Simulation summary

We ran r2SCAN on PtTi2V2 (I4/mmm) and found that its electronic density of states near the Fermi level (within about 0.2 eV) is 0.944 states/eV per atom, its direction-averaged Drude plasma frequency is 4.278 eV, its intraband plasma frequency ωp (E ∥ ab) is 4.749 eV, its ωp ∥ c is 3.131 eV, its orientation-averaged ρλ product is 9.247 10⁻¹⁶ Ω m² and its (ρλ)_ab is 7.662 10⁻¹⁶ Ω m².
We ran r2SCAN on Ni2YZn (R-3m) and found that its electronic density of states near the Fermi level (within about 0.2 eV) is 0.566 states/eV per atom, its mean magnitude of the group velocity on the Fermi surface is 4.157 10⁵ m/s, its direction-averaged Drude plasma frequency is 4.796 eV, its intraband plasma frequency ωp (E ∥ ab) is 5.395 eV, its ωp ∥ c is 3.287 eV and its orientation-averaged ρλ product is 11.21 10⁻¹⁶ Ω m².
We ran LDA on NiPd2Sn (Fm-3m) (using the Pd2AgSn cell parameters) and found that its electronic density of states near the Fermi level (within about 0.2 eV) is 0.684 states/eV per atom, its mean magnitude of the group velocity on the Fermi surface is 5.181 10⁵ m/s and its highest spin moment of any atom is 0.000 μB.
When Mo3NbTi (R3m) is calculated with OFR2, the electronic density of states near the Fermi level (within about 0.2 eV) is 0.683 states/eV per atom.
We ran PBEsol on face-centered tetragonal indium (+1.5% (100) biaxial strain) and found that its electronic density of states near the Fermi level (within about 0.2 eV) is 0.420 states/eV per atom, its mean magnitude of the group velocity on the Fermi surface is 15.72 10⁵ m/s, its direction-averaged Drude plasma frequency is 10.41 eV, its orientation-averaged ρλ product is 7.326 10⁻¹⁶ Ω m² and its mean in-plane stress (negative in compression) is 1.135 GPa. In the lab, unstrained In (I4/mmm) shows a plasma energy of 10.9 eV (unrestricted Drude plus two-Lorentz fit).
We ran AM05 on Al3Ru2 (P-3m1) and found that its electronic density of states near the Fermi level (within about 0.2 eV) is 0.380 states/eV per atom.
We ran LDA on RhNi3Zn4 (P4/mmm) and found that its electronic density of states near the Fermi level (within about 0.2 eV) is 0.318 states/eV per atom.
We ran vdW-DF3-opt2 on CuNiRhSn (F-43m) and found that its electronic density of states near the Fermi level (within about 0.2 eV) is 0.617 states/eV per atom and its mean magnitude of the group velocity on the Fermi surface is 4.505 10⁵ m/s.
We ran PBEsol on TaTiNi2Ge4 (P4mm) (at 10 GPa) and found that its electronic density of states near the Fermi level (within about 0.2 eV) is 0.721 states/eV per atom, its spin polarization near EF is -0.45 % and its highest spin moment of any atom is 0.140 μB.
We ran WC on Ag4Nb (I4/m) (-1% (001) biaxial strain) and found that its electronic density of states near the Fermi level (within about 0.2 eV) is 0.953 states/eV per atom.
When InBP2 (R3m) is calculated with PBEsol, the electronic density of states near the Fermi level (within about 0.2 eV) is 0.102 states/eV per atom, the G_Hill is 42.71 GPa, the polycrystalline Young's modulus (Hill) is 110.0 GPa, the C11 is 119.8 GPa, the C12 is 48.12 GPa and the C13 is 60.64 GPa.
When Al3Ba2Si (P-6m2) is calculated with AM05, the electronic density of states near the Fermi level (within about 0.2 eV) is 0.697 states/eV per atom.
We ran HISS+SOC on AsIrLaO (P4/nmm) and found that its electronic density of states near the Fermi level (within about 0.2 eV) is 0.248 states/eV per atom.
We ran HSE06 on In2Al2N3Sb (Pm) and found that its electronic density of states near the Fermi level (within about 0.2 eV) is 0.078 states/eV per atom.
We ran LDA on tantalum nitride (Pm-3m) (using the WN cell parameters) and found that its electronic density of states near the Fermi level (within about 0.2 eV) is 0.674 states/eV per atom.
When AgCo2Hf (P4/mmm) is calculated with r2SCAN, the electronic density of states near the Fermi level (within about 0.2 eV) is 0.345 states/eV per atom, the mean magnitude of the group velocity on the Fermi surface is 3.389 10⁵ m/s, the spin polarization near EF is -81.17 % and the highest spin moment of any atom is 0.796 μB.